DFT results

We ran PBE on TaZrN2 (space group P-6m2) (ε_[11-20] = -1.5%, uniaxial) and found that its lattice constant c is 5.601 Å, its density is 11.07 g/cm³, its mean distance to the nearest neighbour is 2.222 Å, its shortest distance from Zr to its first shell of neighbours is 2.289 Å, its longest distance from Zr to its first shell of neighbours is 2.301 Å and its mean transverse strain is 0.356 %.
When ordered SrHf0.5Ti0.5O3 (space group P4/mmm) (ε_[100] = -1%, uniaxial) is calculated with PBEsol, the lattice constant c is 4.025 Å, the density is 6.495 g/cm³, the mean distance to the nearest neighbour is 2.129 Å, the shortest distance from Ti to its first shell of neighbours is 1.935 Å, the longest distance from Ti to its first shell of neighbours is 2.013 Å and the mean transverse strain is 0.262 %.
When TlSe-type InGaSe2 (space group I4/mcm) (-3% biaxial strain in the (100) plane) is calculated with r2SCAN, the lattice constant c is 6.141 Å, the density is 5.650 g/cm³, the mean distance to the nearest neighbour is 2.583 Å, the shortest distance from Se to its first shell of neighbours is 2.420 Å, the longest distance from Se to its first shell of neighbours is 2.420 Å and the strain normal to the (100) plane is 2.554 %. When unstrained InGaSe2 (I4/mcm) is measured, a = 8.051, c = 6.317 Å (X-ray diffraction).
When CoMnSr2O6 (space group P4/mmm) ((100) in-plane biaxial strain of -1.6%) is calculated with LDA, the lattice constant c is 7.431 Å, the density is 6.241 g/cm³, the mean distance to the nearest neighbour is 1.994 Å, the shortest distance from Mn to its first shell of neighbours is 1.828 Å, the longest distance from Mn to its first shell of neighbours is 1.886 Å and the strain normal to the (100) plane is 1.542 %.
When ordered ZnS0.8Se0.2 (space group R3m) (ε_[11-20] = -0.75%, uniaxial) is calculated with PBE, the lattice constant c is 47.80 Å, the density is 4.268 g/cm³, the mean distance to the nearest neighbour is 2.366 Å, the shortest distance from Zn to its first shell of neighbours is 2.348 Å, the longest distance from Zn to its first shell of neighbours is 2.483 Å and the mean transverse strain is 0.215 %.
We ran PBEsol on ordered Ga0.75Al0.25N (space group P3m1) ((10-10) in-plane biaxial strain of -2.4%) and found that its lattice constant c is 10.03 Å, its density is 5.625 g/cm³, its mean distance to the nearest neighbour is 1.903 Å, its shortest distance from N to its first shell of neighbours is 1.870 Å, its longest distance from N to its first shell of neighbours is 1.931 Å and its strain normal to the (10-10) plane is 1.606 %.
We ran PBE+D3(BJ) on AlB2As3 (space group P-6m2) (remark: doubtful) and found that its lattice constant c is 21.21 Å.
When PbZnO2 (space group P4mm) (ε_[100] = -3%, uniaxial) is calculated with rev-vdW-DF2, the lattice constant c is 4.076 Å, the density is 7.737 g/cm³, the mean distance to the nearest neighbour is 2.109 Å, the shortest distance from O to its first shell of neighbours is 1.993 Å, the longest distance from O to its first shell of neighbours is 2.078 Å and the mean transverse strain is 1.471 %.
When CaK2C2O6 (space group R-3m) (ε_[1-100] = +4.5%, uniaxial) is calculated with PBEsol, the lattice constant c is 17.70 Å, the density is 2.589 g/cm³, the mean distance to the nearest neighbour is 1.663 Å, the shortest distance from O to its first shell of neighbours is 1.296 Å, the longest distance from O to its first shell of neighbours is 1.299 Å and the mean transverse strain is -1.298 %. In experiments on unstrained CaK2C2O6 (R-3m), a = 5.38, c = 18.12 Å (X-ray diffraction). In experiments on unstrained CaK2C2O6 (buetschliite, R-3m), the density is 2.61 g/cm³.
When ordered NiGe0.25Si0.75 (space group R3) ((11-20) in-plane biaxial strain of -1.5%) is calculated with PBEsol, the lattice constant c is 7.779 Å, the density is 7.147 g/cm³, the mean distance to the nearest neighbour is 2.349 Å, the shortest distance from Si to its first shell of neighbours is 2.316 Å, the longest distance from Si to its first shell of neighbours is 2.843 Å and the strain normal to the (11-20) plane is 1.706 %.
We ran PBE on Ti2SnBa3O9 (space group P4/mmm) ((100) in-plane biaxial strain of +0.5%) and found that its lattice constant c is 12.25 Å, its density is 6.270 g/cm³, its mean distance to the nearest neighbour is 2.182 Å, its shortest distance from Sn to its first shell of neighbours is 2.032 Å, its longest distance from Sn to its first shell of neighbours is 2.146 Å and its strain normal to the (100) plane is -0.345 %.
We ran PBEsol on TiC (space group P63/mmc) ((10-10) in-plane biaxial strain of -1%) and found that its lattice constant c is 4.209 Å, its density is 4.245 g/cm³, its mean distance to the nearest neighbour is 2.069 Å, its shortest distance from C to its first shell of neighbours is 2.069 Å, its longest distance from C to its first shell of neighbours is 2.104 Å and its strain normal to the (10-10) plane is 1.108 %. When unstrained TiC (face-centred cubic, Fm-3m) is measured, the density is 4.93 g/cm³ (298 K).
We ran PBE+D3(BJ) on HfS2 (space group P63mc) (remark: doubtful) and found that its lattice constant c is 11.66 Å.
We ran r2SCAN on defect chalcopyrite Ga2ZnS4 (ε_[100] = -1%, uniaxial) and found that its lattice constant c is 10.42 Å, its density is 3.794 g/cm³, its mean distance to the nearest neighbour is 2.291 Å, its shortest distance from Ga to its first shell of neighbours is 2.283 Å, its longest distance from Ga to its first shell of neighbours is 2.286 Å and its mean transverse strain is 0.325 %. Experimentally, unstrained Ga2ZnS4 (defect chalcopyrite, I-4) has a = 5.274, c = 10.44 Å (298 K, structure assignment uncertain) and a density of 3.8 g/cm³ (structure uncertain).
We ran PBE on Cu2InGaO4 (space group P-3m1) (-1% biaxial strain in the (10-10) plane) and found that its lattice constant c is 11.56 Å, its density is 6.123 g/cm³, its mean distance to the nearest neighbour is 1.913 Å, its shortest distance from O to its first shell of neighbours is 1.847 Å, its longest distance from O to its first shell of neighbours is 2.097 Å and its strain normal to the (10-10) plane is 1.046 %.
We ran rVV10 on C (space group R-3m) (ε_[11-20] = +1%, uniaxial) and found that its lattice constant c is 20.66 Å, its density is 2.175 g/cm³, its mean distance to the nearest neighbour is 1.426 Å, its shortest distance from C to its first shell of neighbours is 1.426 Å, its longest distance from C to its first shell of neighbours is 1.435 Å and its mean transverse strain is 0.002 %. Measurements on unstrained C (graphite, P63/mmc) find a density of 2.27 g/cm³.